Computed values

rhombohedral Cd3ZnS2Se2 (R3m); r2SCAN; frequency of the lowest Γ-point optical mode (negative values denote imaginary frequencies): 28.59 1/cm
rhombohedral Al4As3Sb (R3m); r2SCAN; density: 3.858 g/cm3; average nearest-neighbor distance ⟨dNN⟩: 2.481 angstrom; lattice constant a: 4.102 angstrom; lattice constant c: 40.27 angstrom; mean Al-site bond distance (CN = 4): 2.515 angstrom
Y2CuGe (Amm2); r²SCAN+rVV10; near-Fermi-level density of states (DOS, window half-width ≈ 0.2 eV): 0.639 states/eV per atom; average Fermi velocity: 2.646 10⁵ m/s
tetragonal CsAgPo (P4/nmm), (001) in-plane biaxial strain of +2%; PBEsol+D3(BJ)-ATM+SOC; cell volume per atom: 34.7 Å^3/atom
TiNb2Mo5 (I4/mmm); WC; near-Fermi-level density of states (DOS, window half-width ≈ 0.2 eV): 0.749 states/eV per atom
geikielite (MgTiO3), uniaxial [0001] strain of -1.5%; r2SCAN; cell volume per atom: 10.1 Å^3/atom [experimental value: unstrained MgTiO3 (R-3): volume 10.25 Å³/atom (diffraction)]
orthorhombic InCu2Bi (Pmmn); HSE06; ΔHf: 0.02 eV/atom
tetragonal Cd4HgSeTe4 (I-4); r²SCAN+rVV10 (remark: doubtful: it includes the strain energy of another functional's geometry); ΔHf: -0.47 eV/atom